Task: estimate the GW (G0W0 from PBE) result for h-MgO (#194) (initial structure: wurtzite).
Answer: calculated band gap 5.84 eV
Experimentally, MgO (phase not stated) has a band gap of 7.8 eV (bulk value, approximate).

Q: What does PBEsol give for rock salt BaO (#225) (P = 2 GPa)?
A: The calculated band gap is 1.76 eV.
Experiment gives BaO (cubic, Fm-3m) at ambient pressure a band gap of 3.8 eV (300 K).

Task: estimate the HSE06 result for a free-standing 2D crystal of MoS₂.
Answer: calculated band gap 2.39 eV

Q: What does PBE give for tetragonal YSc₂InN₄ (#119) ((001) plane strained biaxially by +1%)?
A: The calculated band gap is 0.78 eV.

Q: What does PW91 give for orthorhombic PbSrHfTiO₆ (#25)?
A: The calculated band gap is 2.55 eV.

Task: estimate the GLLB-SC result for rhombohedral Au₆GaAlF₁₂ (#166) (P = 5 GPa).
Answer: calculated band gap 0.81 eV

Q: What does GFN1-xTB (tight binding) give for SnSi7 (P-43m) (-1% biaxial strain in the (001) plane)?
A: The calculated band gap is 0.00 eV.

Q: What does RPBE give for Al2PSb (F-43m)?
A: The calculated band gap is 0.40 eV.

Task: estimate the PBE0 result for orthorhombic InGaAlAs₃ (#25).
Answer: calculated band gap 2.00 eV

Task: estimate the GW (G0W0 from LDA) result for trigonal Al₂CS (#156).
Answer: calculated band gap 2.41 eV

Q: What does r²SCAN give for TiVGe4 (F222) (+3% uniaxial strain along [010])?
A: The calculated band gap is 0.00 eV.

Q: What does PBEsol+SOC give for a sheet of HfSeTe?
A: The calculated band gap is 0.00 eV.

Task: estimate the HSE06 result for tetragonal BaCd₂PAs (#99).
Answer: calculated band gap 1.00 eV

Q: What does AM05 give for tetragonal CaRhO₂S (#123)?
A: The calculated band gap is 0.00 eV.

Q: What does HSE06@PBE give for cubic perovskite CaSnO₃ (#221)?
A: The calculated band gap is 3.07 eV.
As measured, CaSnO3 (Pnma) has a band gap of 4.4 eV (powder, diffuse reflectance).

Q: What does LDA give for tetragonal CdF₂ (#136)?
A: The calculated band gap is 2.53 eV.
When CdF2 (Fm-3m) is measured, the band gap is 8.0 eV (approximate).

Q: What does HSEsol give for hexagonal Na₆AsBi (#187)?
A: The calculated band gap is 0.27 eV.

Q: What does HSE06@PBE give for cubic perovskite CsPbCl₃?
A: The calculated band gap is 2.63 eV.

Q: What does HSE06 give for a sheet of In3SbTe6?
A: The calculated band gap is 0.64 eV.

Q: What does HSE06@PBE give for cubic ZnTe (#216)?
A: The calculated band gap is 1.92 eV.
When it is measured, the band gap is 2.39 eV (2 K).

Q: What does PBEsol give for wurtzite AlP (P63mc)?
A: The calculated band gap is 1.84 eV.
In experiments on AlP (F-43m), the band gap is 2.45 eV (300 K).

Task: estimate the HSE06@PBE result for trigonal SiC₂ (#164).
Answer: calculated band gap 0.92 eV

Task: estimate the WC result for ZB InP (under uniaxial strain of +1% in the [111] direction).
Answer: calculated band gap 0.47 eV
Experiment gives unstrained InP (sphalerite, F-43m) a band gap of 1.3 eV.

Task: estimate the PBE+D3(BJ) result for trigonal ordered ZnS₀.₅Se₀.₅ (#156).
Answer: calculated band gap 1.46 eV